BiInO3 (space group P-1) / DFT (r2SCAN) / average volume per atom 14.7 A^3/atom [experimental value: BiInO3 (Pna21): volume 13.99 Å³/atom (diffraction)]